Benchmark for B19 AuCd

Volume: measured: 18.27 Å³/atom (diffraction) | calculated: PET-MAD-S 1.6 (machine-learned potential) 18.82 Å³/atom; r²SCAN 18.81 Å³/atom; PET-OMAD-S (machine-learned potential) 18.16 Å³/atom; PBEsol 18.19 Å³/atom; LDA 17.58 Å³/atom; AM05 18.36 Å³/atom; r2SCAN+rVV10 18.43 Å³/atom; r2SCAN+SOC 18.65 Å³/atom; PBE 19.41 Å³/atom; PBEsol+D3(BJ) 17.53 Å³/atom; HSE12 18.88 Å³/atom; HSE06 18.93 Å³/atom; PET-OMat-S (machine-learned potential) 19.42 Å³/atom